Computed values

ThO2 (Fm-3m) by r2SCAN meta-GGA -> a 5.603 Å; vs experimental value: a = 5.6 Å (fluorite, 298 K)
CaTi2O4-type MgCr2O4 by BLYP -> a 2.883 Å, cell length b 9.641 Å, c-axis lattice parameter 9.856 Å; vs experimental value: a = 2.851, b = 9.489, c = 9.679 Å (powder, X-ray diffraction, on the paper's own axes)
hexagonal lanthanum germanide La5Ge3 (P63/mcm, #193) by vdW-DF-cx -> a 8.933 Å, c-axis lattice parameter 6.756 Å; vs experimental value: a = 8.958, c = 6.795 Å (Mn5Si3 type, x-ray diffraction)
tetragonal gadolinium copper oxide Gd2CuO4 (I4/mmm, #139) by revPBE -> a 3.936 Å, c-axis lattice parameter 12.080 Å; vs experimental value: a = 3.892, c = 11.878 Å (295 K, X-ray diffraction)
Sn2Ta2O7 (Fd-3m) by DFT (PBEsol) -> a 10.604 Å; vs experimental value: a = 10.57 Å (sukulaite)
beta-LiAl (Fd-3m, #227) by HSE06+D3 -> a 6.187 Å; vs experimental value: a = 6.37 Å (δ, cubic)
Nb3Se5Cl7 (P21/m) by optB88-vdW -> a 7.627 Å, cell length b 12.735 Å, c-axis lattice parameter 8.100 Å, crystallographic angle β 106.73 degrees
GdMnO3 (Pnma) by BEEF-vdW -> a 5.968 Å, cell length b 7.503 Å, c-axis lattice parameter 5.411 Å; vs experimental value: a = 5.866, b = 7.431, c = 5.318 Å (diffraction, on the paper's own axes)
hexagonal YInO3 (P63cm, #185) by r2SCAN0 -> a 6.250 Å, c-axis lattice parameter 12.210 Å; vs experimental value: a = 6.26, c = 12.249 Å (diffraction)
sodium chloride NaCl by MS2 -> a 5.587 Å; vs experimental value: a = 5.64 Å (298 K)
monoclinic intermetallic TaPt3 (P21/m, #11) by r2SCAN-L -> a 4.928 Å, cell length b 5.602 Å, c-axis lattice parameter 9.393 Å, crystallographic angle β 100.58 degrees
beta-MgMoO4 (C2/m, #12) by DFT (PBE) -> a 10.407 Å, cell length b 9.421 Å, crystallographic angle β 106.48 degrees
monoclinic Ba2ZnSi2O7 (C2/c, #15) by BLYP -> a 8.611 Å, cell length b 10.960 Å, c-axis lattice parameter 8.629 Å, crystallographic angle β 110.75 degrees
ilmenite NiTiO3 (R-3) by rVV10 -> a 5.084 Å, c-axis lattice parameter 13.871 Å; vs experimental value: a = 5.032, c = 13.792 Å (ilmenite)
monoclinic CsBa2SnS4Cl (P21/c, #14) by BEEF-vdW -> a 10.129 Å, cell length b 9.044 Å, c-axis lattice parameter 12.875 Å, crystallographic angle β 91.09 degrees
hexagonal barium manganese oxide BaMnO3 (P63mc, #186) by BLYP -> a 5.861 Å, c-axis lattice parameter 4.921 Å; vs experimental value: a = 5.7, c = 4.816 Å (powder X-ray diffraction)